Formula  Space group  Case  Method  Remark  Result  measured
ordered Ga0.25Al0.75N  P-43m  temperature: 300  Boltzmann equation in r²SCAN  -  mean lattice thermal conductivity at 300 K by the Boltzmann equation in r2SCAN 123.26 W/(m K); lattice thermal conductivity in r2SCAN at 300 K in the worst direction 123.3 W/(m K); ratio of the best direction's lattice thermal conductivity to the worst's at 300 K by the Boltzmann equation in r2SCAN 1.00; mean width of the phonons, as a share of their frequency, at 300 K by the Boltzmann equation in r2SCAN 0.25 %; share of the lattice thermal conductivity that is tunnelling between modes at 300 K by the Boltzmann equation in r2SCAN 0.75 %  -
BeAl2O4  Fd-3m  temperature: 300, grain: 20  Boltzmann equation in r²SCAN  -  mean lattice thermal conductivity at 300 K by the Boltzmann equation in r2SCAN 34.96 W/(m K); lattice thermal conductivity in its worst direction at 300 K by the Boltzmann equation in r2SCAN 34.96 W/(m K); ratio of the best direction's lattice thermal conductivity to the worst's at 300 K by the Boltzmann equation in r2SCAN 1.00; mean width of the phonons, as a share of their frequency, at 300 K by the Boltzmann equation in r2SCAN 0.54 %; share of the lattice thermal conductivity that is tunnelling between modes at 300 K by the Boltzmann equation in r2SCAN 2.61 %; mean lattice thermal conductivity in r2SCAN at 300 K in grains of 20 nm 12.5 W/(m K)  BeAl2O4 (olivine, Pnma): thermal conductivity 0.23 W/(cm K) (single crystal)
Pt8AsS15  P2/m  temperature: 300  Boltzmann equation in r²SCAN  -  mean lattice thermal conductivity at 300 K by the Boltzmann equation in r2SCAN 47.26 W/(m K); mean width of the phonons, as a share of their frequency, in r2SCAN at 300 K 0.3 %; share of the lattice thermal conductivity that is tunnelling between modes at 300 K by the Boltzmann equation in r2SCAN 0.45 %  -
ScSbTe3  R3m  temperature: 300  Boltzmann equation in r²SCAN+rVV10  -  mean lattice thermal conductivity at 300 K by the Boltzmann equation in r2SCAN 2.68 W/(m K); lattice thermal conductivity in its worst direction at 300 K by the Boltzmann equation in r2SCAN 1.12 W/(m K); ratio of the best direction's lattice thermal conductivity to the worst's at 300 K by the Boltzmann equation in r2SCAN 3.10; mean width of the phonons, as a share of their frequency, at 300 K by the Boltzmann equation in r2SCAN 1.73 %; share of the lattice thermal conductivity that is tunnelling between modes at 300 K by the Boltzmann equation in r2SCAN 2.31 %  -
AlCrP2O2N4  Pmc21  temperature: 300, grain: 20  Boltzmann equation in r²SCAN  without scattering by spins  mean lattice thermal conductivity at 300 K by the Boltzmann equation in r2SCAN 58.48 W/(m K); lattice thermal conductivity in its worst direction at 300 K by the Boltzmann equation in r2SCAN 32.43 W/(m K); ratio of the best direction's lattice thermal conductivity to the worst's at 300 K by the Boltzmann equation in r2SCAN 2.69; mean lattice thermal conductivity in r2SCAN at 300 K in grains of 20 nm 12.8 W/(m K)  -
LaMo3O6  P-1  temperature: 300  Boltzmann equation in r²SCAN  -  mean lattice thermal conductivity at 300 K by the Boltzmann equation in r2SCAN 10.91 W/(m K); lattice thermal conductivity in its worst direction at 300 K by the Boltzmann equation in r2SCAN 7.08 W/(m K); ratio of the best direction's lattice thermal conductivity to the worst's at 300 K by the Boltzmann equation in r2SCAN 1.82; mean width of the phonons, as a share of their frequency, at 300 K by the Boltzmann equation in r2SCAN 0.64 %  -
Na2MgSi  P63/mmc  temperature: 300  Boltzmann equation in r²SCAN+rVV10  -  mean lattice thermal conductivity at 300 K by the Boltzmann equation in r2SCAN 2.88 W/(m K); lattice thermal conductivity in its worst direction at 300 K by the Boltzmann equation in r2SCAN 2.29 W/(m K); ratio of the best direction's lattice thermal conductivity to the worst's at 300 K by the Boltzmann equation in r2SCAN 1.39; mean width of the phonons, as a share of their frequency, at 300 K by the Boltzmann equation in r2SCAN 3.04 %; share of the lattice thermal conductivity that is tunnelling between modes at 300 K by the Boltzmann equation in r2SCAN 8.81 %  -
MnHfSi2Se6  R3  temperature: 300  Boltzmann equation in r²SCAN+rVV10  without scattering by spins  mean lattice thermal conductivity at 300 K by the Boltzmann equation in r2SCAN 3.05 W/(m K); lattice thermal conductivity in r2SCAN with dispersion forces at 300 K in the worst direction 1.21 W/(m K); ratio of the best direction's lattice thermal conductivity to the worst's at 300 K by the Boltzmann equation in r2SCAN 3.29  -
zinc-blende ZnS  F-43m  temperature: 300, grain: 20  Boltzmann equation in r²SCAN  -  mean lattice thermal conductivity at 300 K by the Boltzmann equation in r2SCAN 36.10 W/(m K); lattice thermal conductivity in its worst direction at 300 K by the Boltzmann equation in r2SCAN 36.10 W/(m K); ratio of the best direction's lattice thermal conductivity to the worst's at 300 K by the Boltzmann equation in r2SCAN 1.00; mean width of the phonons, as a share of their frequency, at 300 K by the Boltzmann equation in r2SCAN 1.78 %; share of the lattice thermal conductivity that is tunnelling between modes at 300 K by the Boltzmann equation in r2SCAN 1.07 %; mean lattice thermal conductivity in r2SCAN at 300 K in grains of 20 nm 4.5 W/(m K)  thermal conductivity 27 W/(m K) (300 K)
rock-salt MgSe  -  temperature: 300, grain: 20  Boltzmann equation in r²SCAN  -  mean lattice thermal conductivity at 300 K by the Boltzmann equation in r2SCAN 10.80 W/(m K); lattice thermal conductivity in its worst direction at 300 K by the Boltzmann equation in r2SCAN 10.80 W/(m K); ratio of the best direction's lattice thermal conductivity to the worst's at 300 K by the Boltzmann equation in r2SCAN 1.00; mean width of the phonons, as a share of their frequency, at 300 K by the Boltzmann equation in r2SCAN 3.20 %; share of the lattice thermal conductivity that is tunnelling between modes at 300 K by the Boltzmann equation in r2SCAN 1.00 %; mean lattice thermal conductivity in r2SCAN at 300 K in grains of 20 nm 3.5 W/(m K)  -
ThCoSb  F-43m  temperature: 300  Boltzmann equation in r²SCAN  -  mean lattice thermal conductivity at 300 K by the Boltzmann equation in r2SCAN 4.26 W/(m K); lattice thermal conductivity in its worst direction at 300 K by the Boltzmann equation in r2SCAN 4.26 W/(m K); ratio of the best direction's lattice thermal conductivity to the worst's at 300 K by the Boltzmann equation in r2SCAN 1.00; mean width of the phonons, as a share of their frequency, at 300 K by the Boltzmann equation in r2SCAN 2.70 %; share of the lattice thermal conductivity that is tunnelling between modes at 300 K by the Boltzmann equation in r2SCAN 4.00 %  -
KGaAl2SnP4  P63mc  temperature: 300  Boltzmann equation in r²SCAN+rVV10  -  mean lattice thermal conductivity at 300 K by the Boltzmann equation in r2SCAN 11.85 W/(m K); lattice thermal conductivity in r2SCAN with dispersion forces at 300 K in the worst direction 2.30 W/(m K); ratio of the lattice thermal conductivity in r2SCAN with dispersion forces at 300 K in the best direction to that in the worst 7.2; mean width of the phonons, as a share of their frequency, in r2SCAN with dispersion forces at 300 K 0.6 %; share of the lattice thermal conductivity that is tunnelling between modes at 300 K by the Boltzmann equation in r2SCAN 0.67 %  -